First-principles data

According to optB86b-vdW, GaAlNSb in P222<sub>1</sub>, no. 17 has an energy of formation of -0.15 eV per atom.

At the DFT (PBEsol) level, a (110) slab of CoPd<sub>2</sub>Ni<sub>2</sub> in I4mm, no. 107 (7.4 Å film) shows a work function of 5.00 eV.

At the DFT (PBEsol) level, a neutral Sn vacancy defect in TaSnS<sub>2</sub> in P6<sub>3</sub>/mmc, no. 194 (32-atom cell) shows a mean outward shift of the defect site's first shell of neighbours of -0.047 Å and a largest shift of a host atom of 0.047 Å.

According to DFT-LDA, a neutral C interstitial in TaNbCN in R3m, no. 160 (28-atom cell) has a density of states within about 0.4 eV of the Fermi level of 0.315 states/eV per atom.

When the (0001) surface of Mg (P63/mmc) is measured, the work function is 3.86 eV (hcp, (0001) face). At the PBE+D3(BJ) level, a (0001) slab of hcp elemental magnesium in P6<sub>3</sub>/mmc, no. 194 (15.5 Å film) shows a work function of 3.72 eV.

According to RPBE, a neutral Mg-on-In antisite in MgCdIn4O8 in F-43m (28-atom cell) has a net spin moment of the cell of 1 μB and a largest spin moment on one atom of 0.156 μB.

According to DFT-LDA, TaReS<sub>4</sub> in Pm, no. 6 has a mean electron mass of 0.48 electron masses.

At the HSE06@PBE level, Mg2ZnO3 in P-3m1 shows a calculated widest gap near the Fermi level of 4.703 eV and a calculated gap between filled and empty levels of 4.703 eV.

At the DFT (PBEsol) level, substitutional Zn in fcc cobalt metal (1 in 27) shows a density of states within about 0.4 eV of the Fermi level of 1.095 states/eV per atom, a spin polarisation near the Fermi level of -60.55 %, a net spin moment of the cell of 41.41 μB and a largest spin moment on one atom of 1.638 μB.

At the r2SCAN meta-GGA level, a vanadium dopant on a Mo site (site 1 of 2) in TaMoN<sub>2</sub> in P-3m1, no. 164 (1 in 8) shows a substitution energy of -1.24 eV.

In experiments on PtO2 (P-3m1), the band gap is 1.8 eV (nanostructure, quoted from Jin et al.). According to PBE+D3(BJ), a two-dimensional crystal of α-platinic oxide in P-3m1, no. 164 (2 layers) has a calculated band gap of 1.52 eV.

According to WC, a C dopant on a N site (site 1 of 2) in Ga<sub>3</sub>N<sub>2</sub>P in P6<sub>3</sub>mc, no. 186 (25% C) has a density of states within about 0.4 eV of the Fermi level of 0.125 states/eV per atom.

Measurements on VSe2 (P-3m1) find a work function of 5 eV (film, 1 layer, 300 K, synchrotron photoemission). At the DFT-LDA level, a two-dimensional crystal of vanadium(IV) selenide (VSe<sub>2</sub>) in P-3m1, no. 164 (1 layer) (remark: not the ground state) shows a work function of 5.29 eV.

At the PBE+D3(BJ) level, a (010) slab of lautite (CuAsS) (5.6 Å film) shows a calculated band gap of 0.90 eV.

At the DFT (PBE) level, a (10-10) thin film of TaW<sub>2</sub> (about 8 Å thick ({211} on the underlying cubic axes), with Re for the outermost W) shows a density of states within about 0.2 eV of the Fermi level of 0.871 states/eV per atom.

According to DFT (PBE), a (010) slab of VW<sub>3</sub>Si<sub>8</sub> in Immm, no. 71 (7.9 Å film) has a mean distance to the nearest neighbour of 2.533 Å, a distance between the film's outermost nuclei of 6.462 Å and a shortest distance between two atoms of 2.478 Å.

At the PBE0@PBE level, a two-dimensional crystal of Cd<sub>2</sub>Br<sub>3</sub>Cl shows an ionization potential of 8.50 eV.

According to DFT (PBEsol), a (11-20) slab of MgSnAs<sub>2</sub> in R3m, no. 160 (6.4 Å film) has a surface energy of 0.59 J/m².

According to r2SCAN meta-GGA, an As dopant on a S site (site 1 of 4) in Pb<sub>5</sub>Sn<sub>2</sub>S<sub>4</sub>Se<sub>3</sub> in C2, no. 5 (1 in 8) has a calculated gap between filled and empty levels of 0.000 eV.

According to MACE-MPA-0 (machine-learned potential), a neutral Hf vacancy defect (site 1 of 3) in Hf<sub>3</sub>ZrO<sub>8</sub> in P1, no. 1 (24-atom cell, from the pure elements) has a defect formation energy of 15.85 eV.

According to PBE+D3(BJ), a two-dimensional crystal of Ge<sub>2</sub>MoCrTe<sub>6</sub> in R3, no. 146 (1 layer) has a net moment of 0.59 μB per atom.

According to r2SCAN meta-GGA, the (11-20) surface of GaAl2N3 in P-3m1 (7.3 Å film) has a mean distance to the nearest neighbour of 1.962 Å, a distance between the film's outermost nuclei of 5.791 Å and a shortest distance between two atoms of 1.907 Å.

At the EAM (force field) level, NiCu<sub>2</sub>Au in P2/m, no. 10 shows a volume of 13.0 Å³ per atom.

According to DFT (PBEsol), a (001) slab of Ta<sub>3</sub>V<sub>2</sub>C<sub>5</sub> in Immm, no. 71 (7.7 Å film) has a surface energy of 3.83 J/m².